DFT results

NaCl
functional: SevenNet-0+D3(BJ) (machine-learned potential)
volume: 21.7 Å³ per atom
lab value: volume 22.43 Å³/atom (298 K, diffraction)

L12 ZrIr$_{3}$
functional: PBE
volume: 15.7 Å³ per atom
lab value: volume 15.29 Å³/atom (diffraction)

TiWRhCu (P4mm)
functional: PBEsol
volume: 14.1 Å³ per atom

4H-Ag (P63/mmc)
functional: PET-OMat-S (machine-learned potential)
volume: 17.8 Å³ per atom
lab value: volume 18.04 Å³/atom (diffraction)

GaAl$_{2}$P$_{3}$ (I$\bar{4}$m2), +0.8% strain applied along the [001] axis
functional: PET-OMat-S (machine-learned potential)
volume: 20.9 Å³ per atom

LiAg$_{3}$ (Pm$\bar{3}$m)
functional: PBE
volume: 17.0 Å³ per atom

MgO (Fm-3m), -2.4% biaxial strain in the (111) plane
functional: rigid-ion Morse (force field)
volume: 9.2 Å³ per atom
lab value: unstrained MgO (Fm-3m): volume 9.35 Å³/atom (300 K, diffraction)

WMoCSi (Pmm2)
functional: PET-OMat-S (machine-learned potential)
volume: 13.1 Å³ per atom